{"formula": "VSnPtSe6", "sg": "P3m1, #156", "case": "+1.5% uniaxial strain parallel to [11-20]", "xc": "rev-vdW-DF2", "calculated band-gap energy [eV]": 0.00}
{"formula": "cesium silver bismuth chloride (Cs2AgBiCl6)", "sg": "Fm-3m, #225", "case": "same cell size and shape as Cs2AgInCl6", "xc": "PBE0", "calculated band-gap energy [eV]": 3.27, "lab value": "unstrained Cs2AgBiCl6 (Fm-3m): band gap = 2.8 eV (indirect)"}
{"formula": "Pb2SSe", "sg": "Fd-3m", "xc": "DFT (LDA)", "calculated band-gap energy [eV]": 0.37, "lab value": "PbS0.5Se0.5 (alloy, Fm-3m): band gap = 0.33 eV (300 K)"}
{"formula": "wurtzite gallium phosphide", "sg": "P6_3mc, #186", "case": "biaxial ε∥ = -1%, (0001) plane", "xc": "HSE06@PBE", "calculated band-gap energy [eV]": 2.11, "lab value": "GaP (P63mc): band gap = 2.19 eV (nanostructure, film, 10 K, photoluminescence excitation)"}
{"formula": "h-MgO", "sg": "P63/mmc", "xc": "DFT (LDA)", "calculated band-gap energy [eV]": 3.49, "lab value": "MgO (magnesia, Fm-3m): band gap = 7.8 eV"}
{"formula": "SrAlS2F", "sg": "P4/mmm", "xc": "HSE06@PBE", "calculated band-gap energy [eV]": 1.21}
{"formula": "Cr2NCl", "sg": "P3m1", "xc": "DFT-PBE", "remark": "doubtful", "calculated band-gap energy [eV]": 0.00}
{"formula": "zinc tin nitride (ZnSnN2)", "sg": "Ima2, #46", "case": "same cell size and shape as ZnGeN2", "xc": "DFT (r2SCAN)", "calculated band-gap energy [eV]": 0.00}
{"formula": "In4Al2N5P", "sg": "Cm, #8", "xc": "r²SCAN+rVV10", "calculated band-gap energy [eV]": 0.00}
{"formula": "MgZnPI", "sg": "P3m1", "case": "-0.8% biaxial strain in the (0001) plane", "xc": "DFT-PBEsol", "calculated band-gap energy [eV]": 0.79}
{"formula": "Pd2CoNiSn2Si2", "sg": "Pm, #6", "case": "same cell size and shape as Pd2CoNiGe2Si2", "xc": "DFT-PBE", "calculated band-gap energy [eV]": 0.00}
{"formula": "AgCdInSb2", "sg": "Cmc2_1, #36", "xc": "SCAN", "calculated band-gap energy [eV]": 0.00}
{"formula": "Ti3V2N5", "sg": "R-3m, #166", "case": "at p = 20 GPa", "xc": "TPSS", "calculated band-gap energy [eV]": 0.00}
{"formula": "NbMoCN", "sg": "R3m, #160", "case": "biaxial ε∥ = -1%, (0001) plane", "xc": "WC", "calculated band-gap energy [eV]": 0.00}
{"formula": "La2Sn2O7", "sg": "Fd-3m", "xc": "HSE06@PBE", "calculated band-gap energy [eV]": 4.41, "lab value": "band gap = 4.3 eV (pyrochlore)"}
{"formula": "Al2B2N3As", "sg": "Pmm2, #25", "xc": "PBE+D3", "calculated band-gap energy [eV]": 1.06}
{"formula": "TiSiC2", "sg": "P3m1", "case": "+2% biaxial strain in the (0001) plane", "xc": "GW (G0W0@PBEsol)", "calculated band-gap energy [eV]": 1.81}
{"formula": "cubic potassium bismuthide", "sg": "Fm-3m, #225", "xc": "DFT (r2SCAN)", "remark": "doubtful", "calculated band-gap energy [eV]": 0.72}
{"formula": "NaZnF3", "sg": "Pnma", "xc": "DFT (LDA)", "calculated band-gap energy [eV]": 4.16}
{"formula": "La2YLuO6", "sg": "P3m1, #156", "xc": "B3LYP", "calculated band-gap energy [eV]": 6.05}
{"formula": "CrI2", "sg": "P21", "case": "+1.5% biaxial strain in the (010) plane", "xc": "hybrid DFT (HSE06)", "calculated band-gap energy [eV]": 2.32}
{"formula": "WMoS4", "sg": "P-6m2, #187", "case": "biaxial ε∥ = +1.2%, (0001) plane", "xc": "GW (G0W0@LDA)", "calculated band-gap energy [eV]": 1.20, "lab value": "unstrained WMoS4 (alloy, P63/mmc): band gap = 1.4 eV (photoluminescence at ambient conditions)"}
{"formula": "GeRuSe4", "sg": "Cmmm, #65", "case": "at p = 1 GPa", "xc": "rSCAN", "calculated band-gap energy [eV]": 0.00}
{"formula": "Ba2ScVN4", "sg": "P4mm", "xc": "DFT-PBE", "calculated band-gap energy [eV]": 0.00}